First-principles data

Within PBE, ZnGaInO4 [R3m] (-1.5% biaxial strain in the (0001) plane) is found to have a volume of 11.9 Å³ per atom.
Within PBE, Ru5W2Ta3 [P2/m] (at 12 GPa) is found to have a volume of 15.0 Å³ per atom.
Within r²SCAN, Mo2WGeSi5 [Cm] (-2.4% uniaxial strain along [010]) is found to have a volume of 13.4 Å³ per atom.
When InN (P63mc) is measured, the volume is 15.39 Å³/atom (diffraction). InN [P-6m2] (started as P-6m2) was studied in PBE+D3(BJ), where its volume equals 15.8 Å³ per atom.
In experiments on MgCaSi2O6 (C2/c), the volume is 10.93 Å³/atom (10 K, diffraction). diopside (MgCaSi2O6) [C2/c] was studied in rigid-ion Morse (force field), where its volume equals 11.3 Å³ per atom.
Within PBEsol, Au3Sb2Sn [Cmmm] is found to have a volume of 22.1 Å³ per atom.
Measurements on unstrained SiC (P63mc) find a volume of 10.34 Å³/atom (diffraction). 2H-SiC (+2% biaxial strain in the (11-20) plane) was studied in PBEsol, where its volume equals 10.8 Å³ per atom.
TaCaO3 [Pm-3m] (+1.5% uniaxial strain along [110]) was studied in SevenNet-l3i5 (machine-learned potential), where its volume equals 13.1 Å³ per atom.
Al2FeLaO6 [I-42m] was studied in PET-OMat-S (machine-learned potential) (remark: not the ground state), where its volume equals 10.3 Å³ per atom.
Experimentally, Ni2In3 (P-3m1) at ambient pressure has a volume of 17.65 Å³/atom (diffraction). Ni2In3 [C2/m] (at 0.5 GPa) was studied in PBEsol, where its volume equals 17.5 Å³ per atom.
Within PBEsol, In5P3As2 [Cm] (-1.2% uniaxial strain along [010]) is found to have a volume of 26.4 Å³ per atom.
Within PBEsol, Ta2NbSbO10 [Pmm2] is found to have a volume of 12.4 Å³ per atom.
Within SevenNet-0 (machine-learned potential), ZrLi8O6 [R-3] is found to have a volume of 9.2 Å³ per atom.
In2GaBN4 [Cm] (at 6 GPa) was studied in GFN1-xTB (tight binding), where its volume equals 12.4 Å³ per atom.
Within PET-OMAD-S+D3(BJ) (machine-learned potential), SrPbAsI [Pmm2] is found to have a volume of 43.1 Å³ per atom.
Measurements on InNaCs2F6 (Fm-3m) find a volume of 17.65 Å³/atom (diffraction). Within PET-OMat-S (machine-learned potential), InNaCs2F6 [Fm-3m] is found to have a volume of 18.6 Å³ per atom.
Ga3As2Sb [I-4m2] was studied in SevenNet-0 (machine-learned potential), where its volume equals 25.7 Å³ per atom.
Experimentally, unstrained Ti2CuS4 (Fd-3m) has a volume of 17.89 Å³/atom (293 K, diffraction). spinel Ti2CuS4 (+2% biaxial strain in the (001) plane) was studied in GFN1-xTB (tight binding), where its volume equals 18.2 Å³ per atom.
Ga5CoLu [P4/mmm] was studied in r²SCAN, where its volume equals 16.3 Å³ per atom.
Within PBEsol, Al3In2P3As2 [R3m] (+2.4% biaxial strain in the (0001) plane) is found to have a volume of 24.2 Å³ per atom.
Within PBE, LuFe2Si2 [I4/mmm] is found to have a volume of 14.6 Å³ per atom.
LaC3O6H3 [R3m] was studied in PET-OMat-S (machine-learned potential), where its volume equals 11.0 Å³ per atom.
Cs4ZrGeCl12 [R-3m] was studied in PBEsol, where its volume equals 30.3 Å³ per atom.
Within PBEsol, Ti2MgCaO6 [I-42m] is found to have a volume of 10.6 Å³ per atom.
In experiments on Pt5La (P6/mmm), the volume is 18.42 Å³/atom (diffraction). Pt5La [P6/mmm] was studied in PW91, where its volume equals 19.0 Å³ per atom.
Ba3B2As4 [P2_12_12_1] (-1% biaxial strain in the (010) plane) was studied in SevenNet-l3i5+D3(BJ) (machine-learned potential), where its volume equals 30.3 Å³ per atom.
Within r²SCAN, Cd2SeTe [R-3m] is found to have a volume of 25.6 Å³ per atom.
WRuO5 [P4/mmm] was studied in MACE-MPA-0 (machine-learned potential), where its volume equals 17.5 Å³ per atom.
Ga2Zn [I4/mcm] was studied in PBE, where its volume equals 18.0 Å³ per atom.
GeBi2Sb2Te7 [P-3m1] was studied in rev-vdW-DF2, where its volume equals 32.5 Å³ per atom.
In the lab, TaKO3 (Pm-3m) shows a volume of 12.69 Å³/atom (298 K, diffraction). Within PBE, perovskite TaKO3 is found to have a volume of 13.0 Å³ per atom.
Within PBE, CuPbSrO3 [Imm2] (at 2.5 GPa) is found to have a volume of 15.2 Å³ per atom.